PBE run on tetragonal Ge2TiSnO6 in P4mm, No. 99 (remark: doubtful: it includes the strain energy of another functional's geometry) finished: ΔE_f = -1.6 eV/atom
LDA run on InTe, 2D form, same cell size and shape as InSe finished: calculated minimum direct energy gap = 1.700 eV
revPBE run on α-quartz GeO2 in P3221 finished: calculated minimum direct energy gap = 3.547 eV; vs observed: band gap 6.6 eV (hexagonal, quartz type)
optB88-vdW run on 3R-NbSe2 in R3m, No. 160, (0001) plane strained biaxially by -4.5%, remaining dimensions unchanged finished: N(E) within ~0.2 eV of E_F = 0.878 states/eV per atom, mean carrier speed at the Fermi energy = 2.530 10⁵ m/s, strain energy = 56.25 meV/atom, mean in-plane stress σ_∥ (positive = tensile) = -9.551 GPa
PBE run on orthorhombic Ga2AlP3 in Imm2, No. 44 finished: V/N = 21 A^3/atom
PET-OMat-S (machine-learned potential) run on trigonal Mn2BiBr in P3m1, No. 156 (remark: doubtful: it relaxed to a cell whose proportions differ from the given one's by over 8%) finished: lowest Γ-point phonon frequency excluding acoustic modes (imaginary reported as negative) = 17.43 cm^-1
rVV10 run on orthorhombic ordered W0.25Mo0.75Te2 in Imm2, No. 44 (remark: doubtful) finished: electron effective mass = 0.55 m_e
PBEsol run on SiO2 in Fd-3m, +2.4% uniaxial strain along [001] finished: electron effective mass = 0.59 m_e; vs observed: SiO2 (amorphous): electron mass 0.5 m_e (film, tunnelling effective mass, thermally grown thin oxide, Fowler-Nordheim tunnelling)
rev-vdW-DF2 run on rhombohedral ordered BiSbS1.5Te1.5 in R3m, No. 160 (remark: doubtful: the k-points may have missed a band edge, or a crossing of bands) finished: electron effective mass = 0.65 m_e
LDA run on w-BN, (0001) plane strained biaxially by +2% finished: static dielectric constant κ = 7; vs observed: unstrained BN (phase not stated): static permittivity 7.1 (298 K, from infrared measurement)
PET-OMat-S (machine-learned potential) run on cubic ordered Sr0.875Ca0.125TiO3 in Pm-3m, No. 221, (111) plane strained biaxially by +1%, remaining dimensions unchanged finished: strain energy = 2.831 meV/atom, mean in-plane stress σ_∥ (positive = tensile) = 3.594 GPa
PBE run on trigonal ordered In0.5Ga0.25Al0.25N in P3m1, No. 156 finished: calculated bandgap energy = 0.4 eV
r2SCAN run on Au2CuSn3 in P63/mmc, -2.25% biaxial strain in the (0001) plane finished: a = 4.193 Å, lattice parameter c = 16.46 Å, density = 10.78 g cm⁻³, avg. NN distance r_NN = 2.700 Å, shortest Cu–X distance (X in the first shell) = 2.655 Å, distance from copper to the furthest atom in its first coordination sphere = 2.704 Å
PBEsol run on Al4HfZrC5 in R3m, +0.75% biaxial strain in the (0001) plane finished: V/N = 12 A^3/atom
PBE run on CeMg2 Laves phase (remark: doubtful: it includes the strain energy of another functional's geometry) finished: ΔE_f = 0.0 eV/atom
PW91 run on TiSiO4 in F-43m finished: ΔE_f = -2.9 eV/atom
MACE-MPA-0+D3(BJ) (machine-learned potential) run on orthorhombic TaSbO5 in Pmmm, No. 47 (remark: without LO-TO splitting) finished: highest-frequency Γ mode without LO–TO splitting = 912 cm^-1
PBE run on Sc2InGaS6 in P-6m2 (remark: doubtful: the gap is so narrow that the bands may be crossed or inverted) finished: calculated minimum direct energy gap = 0.122 eV
PET-OMAD-S (machine-learned potential) run on hexagonal Pt3In2 in P63/mmc, No. 194, -0.75% strain applied along the [0001] axis finished: V/N = 18 A^3/atom
PBEsol run on orthorhombic HGaO2 in Pmn21, No. 31, same cell size and shape as HInO2 finished: calculated minimum direct energy gap = 1.526 eV; vs observed: HGaO2 (Pnma): band gap 4.9 eV (nanostructure, UV-vis absorption)
PBEsol run on orthorhombic ScPb2TaO6 in Pmm2, No. 25 (remark: doubtful: it includes the strain energy of another functional's geometry) finished: ΔE_f = -2.4 eV/atom
PBE run on VNbCN in P3m1 finished: V/N = 10 A^3/atom
r²SCAN+D3(BJ) run on W4S3Se5 in P3m1, +2% biaxial strain in the (0001) plane, other dimensions held finished: directionally averaged hole effective mass (harmonic mean) = 0.713 m_e, strain energy = 12.40 meV/atom, mean in-plane stress σ_∥ (positive = tensile) = 5.006 GPa
PBE run on trigonal AgInBr2 in P-3m1, No. 164 finished: a = 4.322 Å, lattice parameter c = 7.498 Å, density = 5.237 g cm⁻³, avg. NN distance r_NN = 3.036 Å, shortest Br–X distance (X in the first shell) = 2.940 Å, distance from bromine to the furthest atom in its first coordination sphere = 2.940 Å